DFT results

[r²SCAN] ordered Sn0.5Ge0.5InP2 (space group #42): cell parameter a = 7.960 angstrom, unit cell dimension b = 9.393 angstrom, unit cell dimension c = 10.29 angstrom, ρ_calc = 4.704 g/cc, mean nearest-neighbour (NN) spacing = 2.435 angstrom
[r2SCAN+rVV10] ordered MoOI0.5Cl3.5 (space group #1), under biaxial strain of +0.75% in the (100) plane: cell parameter a = 6.278 angstrom, unit cell dimension b = 6.545 angstrom, unit cell dimension c = 7.995 angstrom, ρ_calc = 3.391 g/cc, mean nearest-neighbour (NN) spacing = 2.130 angstrom, shortest bond length from O to its first coordination sphere = 1.698 angstrom
[HSE06+D3] ordered GaTe0.5Se0.5 (space group #164), P = 8 GPa: cell parameter a = 3.756 angstrom, unit cell dimension c = 30.51 angstrom, ρ_calc = 6.166 g/cc, mean nearest-neighbour (NN) spacing = 2.434 angstrom, shortest bond length from Se to its first coordination sphere = 2.432 angstrom, first-shell Se bond distance (max.) = 2.434 angstrom
[HSE06+D3] He (space group Im-3m), at 2 GPa: cell parameter a = 2.682 angstrom, ρ_calc = 0.689 g/cc, mean nearest-neighbour (NN) spacing = 2.322 angstrom, mean He-site bond distance (CN = 8) = 2.322 angstrom
[r²SCAN] BaTa4C6 (space group #123), ε_[110] = +2%, uniaxial: cell parameter a = 4.282 angstrom, unit cell dimension c = 9.117 angstrom, ρ_calc = 9.275 g/cc, mean nearest-neighbour (NN) spacing = 2.185 angstrom, shortest bond length from Ba to its first coordination sphere = 2.971 angstrom, first-shell Ba bond distance (max.) = 3.226 angstrom
[HSE06+D3] C8H6N2O2S4 (space group P-1), at 6 GPa: cell parameter a = 4.418 angstrom, unit cell dimension b = 5.352 angstrom, unit cell dimension c = 9.388 angstrom, ρ_calc = 2.210 g/cc, mean nearest-neighbour (NN) spacing = 1.288 angstrom, shortest bond length from N to its first coordination sphere = 1.360 angstrom [expt.: C8H6N2O2S4 (P-1): a = 4.733, b = 5.627, c = 10.879 Å (single crystal, 298 K, single-crystal X-ray diffraction, on the paper's own axes)]
[PBEsol] tetragonal BaO2 (space group #139): cell parameter a = 3.790 angstrom, ρ_calc = 5.755 g/cc, mean nearest-neighbour (NN) spacing = 1.873 angstrom [expt.: a = 3.816, c = 6.851 Å (C11, tetragonal), density = 5.43 g/cm³ (tetragonal)]
[r²SCAN] HfBi2 (space group #62): cell parameter a = 7.741 angstrom, unit cell dimension b = 4.162 angstrom, unit cell dimension c = 9.876 angstrom, ρ_calc = 12.45 g/cc, mean nearest-neighbour (NN) spacing = 3.049 angstrom
[r²SCAN] Pt2In3 (space group #164), ε_[11-20] = -3%, uniaxial: cell parameter a = 4.581 angstrom, unit cell dimension c = 5.639 angstrom, ρ_calc = 12.18 g/cc, mean nearest-neighbour (NN) spacing = 2.740 angstrom, shortest bond length from Pt to its first coordination sphere = 2.734 angstrom, first-shell Pt bond distance (max.) = 3.307 angstrom [expt.: unstrained Pt2In3 (D5_13, P-3m1): a = 4.53, c = 5.51 Å]
[r²SCAN] SrAuAs (space group #187), under biaxial strain of +0.8% in the (0001) plane: cell parameter a = 4.516 angstrom, unit cell dimension c = 12.81 angstrom, ρ_calc = 7.914 g/cc, mean nearest-neighbour (NN) spacing = 2.854 angstrom, shortest bond length from Sr to its first coordination sphere = 3.341 angstrom, first-shell Sr bond distance (max.) = 3.408 angstrom
[r²SCAN] Hg7S2Se2Te3 (space group #160): cell parameter a = 4.448 angstrom, unit cell dimension c = 76.29 angstrom, ρ_calc = 7.658 g/cc, mean nearest-neighbour (NN) spacing = 2.675 angstrom
[PBEsol] Nb3Mn5Co3Zn (space group #156): cell parameter a = 4.699 angstrom, unit cell dimension c = 7.677 angstrom, ρ_calc = 9.000 g/cc, mean nearest-neighbour (NN) spacing = 2.439 angstrom, shortest bond length from Zn to its first coordination sphere = 2.706 angstrom, first-shell Zn bond distance (max.) = 2.863 angstrom
[r²SCAN] Hf2Se3 (space group #148): cell parameter a = 6.475 angstrom, unit cell dimension c = 18.84 angstrom, ρ_calc = 8.651 g/cc, mean nearest-neighbour (NN) spacing = 2.680 angstrom
[r²SCAN] WNi2 (space group #63), under biaxial strain of -1% in the (001) plane: cell parameter a = 2.578 angstrom, unit cell dimension b = 13.29 angstrom, unit cell dimension c = 4.199 angstrom, ρ_calc = 13.90 g/cc, mean nearest-neighbour (NN) spacing = 2.526 angstrom, shortest bond length from W to its first coordination sphere = 2.525 angstrom
[PBEsol] MnCo3 (space group #194), under biaxial strain of -2% in the (0001) plane: cell parameter a = 4.767 angstrom, unit cell dimension c = 3.941 angstrom, ρ_calc = 9.925 g/cc, mean nearest-neighbour (NN) spacing = 2.376 angstrom, shortest bond length from Mn to its first coordination sphere = 2.383 angstrom, first-shell Mn bond distance (max.) = 2.400 angstrom
[r²SCAN] Cr2W5 (space group #12), under biaxial strain of +1.2% in the (010) plane: cell parameter a = 9.864 angstrom, unit cell dimension b = 3.067 angstrom, unit cell dimension c = 6.999 angstrom, ρ_calc = 16.22 g/cc, mean nearest-neighbour (NN) spacing = 2.662 angstrom, shortest bond length from W to its first coordination sphere = 2.647 angstrom
[r²SCAN] Ru6Cu2IrCo6 (space group #8), ε_[001] = -0.8%, uniaxial (remark: not the ground state): cell parameter a = 4.555 angstrom, unit cell dimension b = 7.904 angstrom, unit cell dimension c = 10.59 angstrom, ρ_calc = 11.25 g/cc, mean nearest-neighbour (NN) spacing = 2.555 angstrom, shortest bond length from Co to its first coordination sphere = 2.532 angstrom
[r²SCAN] Ti2TaSn (space group #131), under biaxial strain of +1% in the (001) plane: cell parameter a = 5.284 angstrom, unit cell dimension c = 5.253 angstrom, ρ_calc = 8.953 g/cc, mean nearest-neighbour (NN) spacing = 2.708 angstrom, shortest bond length from Ta to its first coordination sphere = 2.626 angstrom, first-shell Ta bond distance (max.) = 3.231 angstrom
[HSE06] Ag4CuAuNb2Te8 (space group I-4m2), at 1.5 GPa: cell parameter a = 8.946 angstrom, unit cell dimension c = 12.15 angstrom, ρ_calc = 6.486 g/cc, mean nearest-neighbour (NN) spacing = 2.657 angstrom, shortest bond length from Cu to its first coordination sphere = 2.565 angstrom, first-shell Cu bond distance (max.) = 2.565 angstrom
[PBEsol] EuCuSF (space group #129), ε_[001] = -1%, uniaxial: cell parameter a = 3.847 angstrom, unit cell dimension c = 8.382 angstrom, ρ_calc = 7.136 g/cc, mean nearest-neighbour (NN) spacing = 2.412 angstrom, shortest bond length from S to its first coordination sphere = 2.384 angstrom, first-shell S bond distance (max.) = 2.384 angstrom [expt.: unstrained EuCuSF (P4/nmm): a = 3.949, c = 8.642 Å (diffraction)]
[HSE06] MgCd3SeTe3 (space group Amm2): cell parameter a = 4.552 angstrom, unit cell dimension b = 9.093 angstrom, unit cell dimension c = 12.84 angstrom, ρ_calc = 5.144 g/cc, mean nearest-neighbour (NN) spacing = 2.730 angstrom
[r²SCAN] ordered W0.75Mo0.25O3 (space group #47): cell parameter a = 3.804 angstrom, unit cell dimension b = 5.381 angstrom, unit cell dimension c = 10.76 angstrom, ρ_calc = 6.330 g/cc, mean nearest-neighbour (NN) spacing = 1.901 angstrom, shortest bond length from W to its first coordination sphere = 1.902 angstrom
[HSE06] pyrochlore Bi2Sn2O7 (space group Fd-3m): cell parameter a = 10.61 angstrom, ρ_calc = 8.548 g/cc, mean nearest-neighbour (NN) spacing = 2.126 angstrom, shortest bond length from Bi to its first coordination sphere = 2.296 angstrom, first-shell Bi bond distance (max.) = 2.592 angstrom
[r²SCAN] HgTe (space group #194), P = 4 GPa: cell parameter a = 4.769 angstrom, unit cell dimension c = 6.547 angstrom, ρ_calc = 8.451 g/cc, mean nearest-neighbour (NN) spacing = 2.754 angstrom, mean Hg-site bond distance (CN = 3) = 2.754 angstrom [expt.: HgTe (coloradoite, F-43m) at ambient pressure: density = 8.04 g/cm³]